PBEsol run on niobium silver aluminum silicide (Nb₄Ag₃Al₆Si₃) [Pmm2] finished: volume = 16 Å³/atom
optB88-vdW run on CuAg3O2 [R-3m] finished: volume = 17 Å³/atom
PBE run on strontium hafnium zirconium oxide (Sr₂HfZrO₆) [I4/m] finished: volume = 14 Å³/atom
PET-OMat-S (machine-learned potential) run on MnBi [P63/mmc] finished: volume = 23 Å³/atom; vs expt.: volume 24.50 Å³/atom (diffraction)